DFT results

Mo₃VS₈ in No. 44
functional: DFT-LDA
remark: doubtful
density of states within about 0.4 eV of the Fermi level: 0.242 states/eV per atom

ordered Si₀.₅Ge₀.₅O₂ in No. 173
functional: DFT (PBE)
mean electron effective mass: 0.55 electron masses

MnPS3 in C2/m, sheet, 2 layers
functional: optB88-vdW
remark: not the ground state
work function: 5.39 eV
experiment: MnPS3 (layered MPS3 structure, C2/m): work function = 5.45 eV (few layers, 13 layers, (001) face, ARPES secondary electron cutoff)

HfSiO4 in Cmmm, (010) surface, 9.8 Å film
functional: DFT (PBEsol)
computed smallest direct gap: 0.997 eV